Calculated properties

Compound, Space group, System, experiment, Method, Remark, Result
AlHf2Ni4Zn, P-3m1, -, -, DFT (LDA), -, DOS near EF (about ±0.2 eV) 0.648 states/eV per atom
IInSe, P3m1, -, -, r2SCAN+D3(BJ), -, hole effective mass (harmonic mean over directions) 0.794 m_e
Br4C phase II, -, under 4 GPa, -, PET-OMAD-S+D3(BJ) (machine-learned potential), without LO-TO splitting, highest phonon wavenumber at q = 0 (without LO–TO splitting) 660 cm^-1
Bi2O6Se, Ccce, -, -, DFT-r2SCAN, doubtful, hole effective mass (harmonic mean over directions) 1.576 m_e
SrCoNi3O8, R-3m, -, -, DFT-HSE06, -, enthalpy of formation -1.29 eV atom⁻¹
AgCo2Pd, P2_1/m, -, -, PET-OMat-S (machine-learned potential), -, enthalpy of formation 0.13 eV atom⁻¹
Ag3Al5IrPt, P4mm, -, -, DFT-r2SCAN, -, DOS near EF (about ±0.2 eV) 0.275 states/eV per atom
Ag6NbS8Sb, P-4m2, -, -, DFT-HSE06, -, volume 31.2 A^3/atom
MgSc2SnO, P4/mmm, -, -, MACE-MPA-0 (machine-learned potential), -, volume 19.6 A^3/atom
Cd7STe6, R3m, -, -, PET-OMAD-S (machine-learned potential), -, arithmetic mean of the Voigt and Reuss shear moduli 13.95 GPa; Young's modulus (Voigt–Reuss–Hill average) 37.61 GPa; elastic constant C11 63.14 GPa; elastic constant C12 30.72 GPa; elastic constant C13 28.71 GPa; elastic constant C33 69.60 GPa
CuCNS, P63mc, "-2.4% uniaxial strain along [1-100], other dimensions held", "unstrained CuCNS (3-layer polytype, R3m): highest zone-centre phonon = 2173 cm⁻¹ (powder, Raman)", DFT-PBEsol, without LO-TO splitting, highest phonon wavenumber at q = 0 (without LO–TO splitting) 2203 cm^-1
AgF6Pt, R-3, +3% uniaxial deformation along [1-100], -, DFT-r2SCAN, -, volume 13.7 A^3/atom
L21 CuNi2Sn, -, +3% uniaxial deformation along [110], -, rev-vdW-DF2, -, DOS near EF (about ±0.2 eV) 0.557 states/eV per atom; mean Fermi speed 5.930 10⁵ m/s
zircon-type O4ScV, -, +1.5% (110) biaxial strain, unstrained O4ScV (I41/amd): volume = 11.72 Å³/atom (diffraction), DFT-PBEsol, -, volume 11.8 A^3/atom
C14H4Se12, P-1, -, -, MS-B86bl, -, calculated bandgap energy 1.14 eV
InMoN2, R-3m, -, -, DFT-r2SCAN, -, volume 13.2 A^3/atom